Task: estimate the hybrid DFT (HSE06) result for V$_{4}$AuAlB$_{2}$ (space group P$\bar{6}$m2).
Answer: atomic volume 12.4 A^3/atom

Q: What does CHGNet 0.3.0 (machine-learned potential) give for Pb$_{4}$SnSe$_{2}$Te$_{3}$ (space group R$\bar{3}$m) (biaxial ε$_{∥}$ = +1.5%, (0001) plane)?
A: The atomic volume is 32.8 A^3/atom.

Q: What does SevenNet-l3i5 (machine-learned potential) give for ordered Mg$_{0.2}$Hg$_{0.8}$Se$_{0.4}$Te$_{0.6}$ (space group I$\bar{4}$m2)?
A: The atomic volume is 34.0 A^3/atom.

Task: estimate the DFT (PBEsol) result for ScNbMnFe (space group P42/mmc) (+1.5% biaxial strain in the (001) plane).
Answer: atomic volume 14.4 A^3/atom

Task: estimate the MACE-MPA-0 (machine-learned potential) result for Li$_{2}$RuO$_{3}$ (space group C2/m) (50% unlike-species pairs, C2 ordering) (remark: doubtful: it relaxed to a cell whose proportions differ from the given one's by over 8%).
Answer: atomic volume 9.4 A^3/atom

Q: What does DFT (PBEsol) give for LaTa$_{2}$Ge$_{2}$ (space group I4/mmm) (biaxial ε$_{∥}$ = -0.75%, (100) plane)?
A: The atomic volume is 20.1 A^3/atom.

Q: What does DFT (PBEsol) give for NaSbS$_{2}$ (space group P4/mmm)?
A: The atomic volume is 20.9 A^3/atom.
As measured, NaSbS2 (P-1) has a volume of 23.95 Å³/atom (diffraction).

Q: What does MACE-MPA-0 (machine-learned potential) give for ordered Cd$_{0.5}$Hg$_{0.5}$O (space group I$\bar{4}$2d)?
A: The atomic volume is 17.9 A^3/atom.
As measured, Cd0.5Hg0.5O (C2/m) has a volume of 15.04 Å³/atom (diffraction).